Simulation summary

Compound; Symmetry; Case; Theory; Remark; Result; experiment
SrIn2S4; I422; -; GGA-PBEsol; -; "softest optical mode frequency at q = 0 (negative if unstable) 52.03 cm^-1; average ε_∞ 5.922; orientationally averaged refractive index in the long-wavelength limit 2.433; extraordinary minus ordinary refractive index 0.318"; -
orthorhombic iron disulfide; -; -; r²SCAN; -; volume 13.5 Å³/atom; volume 13.61 Å³/atom (diffraction)
AgPt7; R-3m, No. 166; under 7.5 GPa; GGA-PBEsol; -; computed E_gap 0.00 eV; -
Heusler MnCo2Si; -; (001) in-plane biaxial strain of +2.4%; r²SCAN; -; volume 11.2 Å³/atom; unstrained MnCo2Si (Fm-3m): volume 11.09 Å³/atom (diffraction)
Ti2NbAl; P4/mmm, No. 123; lattice parameters set to Ti2MoAl values; GGA-PBEsol; -; B_0 153 GPa; -
C10H5F5Fe; P2_1/m, No. 11; under 2 GPa; HSE06+D3; -; computed smallest valence-to-conduction band gap at the same k-point 4.894 eV; -
LaIrSbO6; P312; -4.5% biaxial strain in the (0001) plane; MS-B86bl; -; "near-Fermi-level density of states (DOS, window half-width ≈ 0.2 eV) 0.555 states/eV per atom; spin polarization ratio near the Fermi energy -95.37 %; maximum local spin moment 0.639 Bohr magnetons; energy relative to the unstrained structure 46.36 meV/atom; average in-plane stress (tensile positive) -11.46 GPa"; -
TlPtPO6; P312, No. 149; -; HSE; doubtful: it includes the strain energy of another functional's geometry; ΔE_f -1.16 eV/atom; -